DFT results

r2SCAN meta-GGA gives K$_2$MgP$_2$S$_6$ (space group P2$_1$/c) an ε$_{elec}$ from r2SCAN of 3.77.
r2SCAN meta-GGA predicts that Zn$_4$PSeSBr (space group I$\bar{4}$) has a net magnetic moment μ of 0.00 μ_B/atom.
r2SCAN meta-GGA gives LaRuSi (space group P4/nmm) a V/N of 21.6 Å3/atom. Experiment gives it a volume of 20.92 Å³/atom (diffraction).
r2SCAN meta-GGA predicts that AgCu5Pt6O12 (space group P2/m) has a V/N of 12.1 Å3/atom.
r2SCAN+rVV10 predicts that Ac$_8$Mg$_7$Ir$_4$ (space group P$\bar{3}$) has a V/N of 32.8 Å3/atom.
r2SCAN meta-GGA predicts that NbMn6Ge6 (space group P6/mmm) (remark: the magnetic order is undecided) has a largest atomic magnetic moment of 2.42 Bohr magnetons, a magnetisation μ$_{0M}$ of 0.00 T, a Fermi-level spin polarization magnitude of 0.00 % and a magnetic energy difference ΔE = E$_{other}$ − E$_{FM}$ (lowest-energy other order) of -1.9 meV per magnetic atom.
r2SCAN meta-GGA predicts that LaTaNi$_2$Si$_2$ (space group P$\bar{6}$m2) has an average vacancy-set energy of 2.60 eV.
r2SCAN meta-GGA predicts that Ti$_2$AlC MAX phase (space group P6$_3$/mmc) has a formation energy per atom of -0.79 eV atom⁻¹.
r2SCAN+rVV10 predicts that scandium sesquiselenide (Sc$_2$Se$_3$) (space group Fddd) has a compression modulus of 54 GPa.
r2SCAN meta-GGA predicts that FeRhSn (space group F$\bar{4}$3m) has a largest atomic magnetic moment of 3.20 Bohr magnetons, a magnetisation μ$_{0M}$ of 0.64 T, a Fermi-level spin polarization magnitude of 47 % and a magnetic energy difference ΔE = E$_{other}$ − E$_{FM}$ (lowest-energy other order) of 131 meV per magnetic atom.
HSE06 hybrid DFT predicts that Pb$_{15}$RhS$_{32}$ (space group I4) has a formation energy per atom of -0.31 eV atom⁻¹.
r2SCAN+U gives Ca$_5$V$_3$O$_{12}$(OH) (space group P6$_3$) a formation energy per atom of -2.95 eV atom⁻¹.